Simulation summary

MS-PBEl gives SrAl (10$\bar{1}$0) (P6$_{3}$/mmc) (thickness t = 11.6 Å) a computed bandgap energy of 0.00 eV.
HSE gives Sr$_{3}$P$_{2}$ (10$\bar{1}$0) (P$\bar{3}$m1) (thickness t = 4.4 Å) a computed bandgap energy of 0.00 eV.
mBEEF predicts that the (11-20) surface of KIrS2 (R-3m) (7.4 Å film) has a computed bandgap energy of 0.76 eV.
HSE predicts that SnHg$_{3}$S$_{4}$ (100) (I$\bar{4}$2m) (thickness t = 15.0 Å) has a computed bandgap energy of 0.99 eV.
HSE12 predicts that a film with its surfaces parallel to the (110) planes of HfFeRhAl (roughly 9 angstroms thick) has a computed bandgap energy of 0.00 eV.
LDA gives Sc$_{5}$Co$_{4}$Pd (P4/mmm) a computed bandgap energy of 0.00 eV.
AM05 gives a film with its surfaces parallel to the (10$\bar{1}$0) planes of Sc$_{2}$FeCo$_{3}$ (thickness ≈ 8 Å, indices referred to the ordered cell) a computed bandgap energy of 0.00 eV.
r²SCAN-L gives Ta$_{7}$Nb$_{5}$Cr$_{4}$ (P$\bar{4}$3m) a computed bandgap energy of 0.00 eV.
r²SCAN predicts that Mn$_{3}$N (P$\bar{6}$m2) has a computed bandgap energy of 0.00 eV.
GGA-PBEsol predicts that Ti$_{3}$Mo$_{2}$Zn (101) (P4/mmm) (thickness t = 9.0 Å) has a computed bandgap energy of 0.00 eV.
HSE predicts that the (11-20) surface of Ba4CaTe5 (R-3m) (4.8 Å film) has a computed bandgap energy of 3.11 eV.
HSE gives Ni$_{5}$In$_{3}$Sn$_{2}$ (010) (Cmcm) (thickness t = 12.7 Å) a computed bandgap energy of 0.00 eV.
HISS predicts that Au$_{6}$Sn$_{3}$Bi (Cmc2$_{1}$) has a computed bandgap energy of 0.00 eV.
HSE12s gives a two-dimensional structure of V$_{2}$CAs$_{2}$ (R$\bar{3}$m) (2 ML) a computed bandgap energy of 0.00 eV.
optB88-vdW predicts that LaIrSn$_{3}$ (100) (I4mm) (thickness t = 4.8 Å) has a computed bandgap energy of 0.00 eV.
HSE predicts that a film with its surfaces parallel to the (11$\bar{2}$0) planes of TiVC$_{2}$ (slab thickness of about 7 Å, indexed in the ordered cell, V atoms nearest the surface replaced with Ta) has a computed bandgap energy of 0.00 eV.
GGA-PBEsol gives Ti$_{6}$Sn$_{2}$O (111) (Fm$\bar{3}$m) (thickness t = 14.3 Å) a computed bandgap energy of 0.00 eV.
r²SCAN+SOC gives Ag$_{3}$Sn$_{4}$ (001) (C2/m) (thickness t = 5.5 Å) a computed bandgap energy of 0.00 eV.
HISS predicts that the (001) surface of WIr8 (I4/mmm) (5.8 Å film) has a computed bandgap energy of 0.00 eV.
HSE predicts that CsRu$_{2}$AsP (Cmcm) has a computed bandgap energy of 0.00 eV.
HSE predicts that YVO4 (I41/amd) has a computed bandgap energy of 4.56 eV. In the lab, it shows a band gap of 3.8 eV (zircon, single crystal, optical absorption and reflectance).
HSE predicts that the (11-20) surface of MgCd2Hg2Te5 (R3m) (9.2 Å film) has a computed bandgap energy of 1.86 eV.
r²SCAN gives the (110) surface of LiCdBO3 (P-1) (4.4 Å film) a computed bandgap energy of 2.84 eV.
GGA-PBEsol gives MgSc$_{2}$Hf (110) (P4/mmm) (thickness t = 4.5 Å) a computed bandgap energy of 0.00 eV.